With GGA-PBEsol, we obtain for Sr2SnH8 (C2/m, no. 12) a formation energy of -0.14 eV per atom.

Calculations on Au3Ga (R3) with DFT-LDA yield a density of states within about 0.4 eV of the Fermi level of 0.242 states/eV per atom.

With vdW-DF2, we obtain for L10 NiFe (P4/mmm, no. 123) (uniaxially strained by +2.25% along [110]) a magnetic moment of 1.70 μB per atom. In the lab, unstrained NiFe (alloy, Fm-3m) shows a saturation moment per atom of 1.64 μB (magnetic induction).

Calculations on RhNiZnGa (F-43m, no. 216) with GGA-PBEsol yield a volume of 12.5 Å³ per atom.